DFT results

MgPbP2O8 [C2/m]; MGGAC; calculated Eg: 2.08 eV
SnInZn [#129], at the lattice parameters of ZnInGa; DFT-HSE06; calculated Eg: 0.00 eV
NaCs₂AsF₆ [#225]; MN15-L; calculated Eg: 4.65 eV
BeMgO₂ [#26]; DFT-HSE06; calculated Eg: 6.34 eV
beta-ZrSi [Cmcm], +1% biaxial strain in the (010) plane; DFT-HSE06; calculated Eg: 0.00 eV; vs expt.: unstrained ZrSi (B27, Pnma): band gap = 0 eV (metallic, no gap)
AlGa₂InSb₄ [#111]; DD-r2SCANH; calculated Eg: 0.80 eV
AlGa₂Bi₂Sb₅ [#160]; HISS+SOC; calculated Eg: 0.00 eV
ZrHf₃O₈ [#12]; DFT-r2SCAN; calculated Eg: 4.32 eV
SnGe₅ [#44], (010) in-plane biaxial strain of +3%; HSEsol (remark: doubtful); calculated Eg: 0.24 eV
Fe2GaV [Fm-3m]; DFT-HSE06 (remark: doubtful); calculated Eg: 1.05 eV
Ga₂AsP [#115], superlattice, 2/2 stacking; MN12-SX; calculated Eg: 1.88 eV; vs expt.: Ga2AsP (alloy, F-43m): band gap = 2.0 eV (300 K)
Mg3Lu [Fm-3m]; SOGGA; calculated Eg: 0.00 eV
GaCuNiLa [#160], uniaxial [11̄00] strain of +3%, laterally clamped; DFT-HSE06; calculated Eg: 0.00 eV
Cd₂MgSeTe₂ [#8], at 2 GPa; GW (G0W0@r2SCAN); calculated Eg: 2.35 eV
BiCdSbF₈ [#8]; HSE06+D3(BJ); calculated Eg: 5.44 eV
Mg₄STe₃ [#31]; DFT-HSE06; calculated Eg: 3.31 eV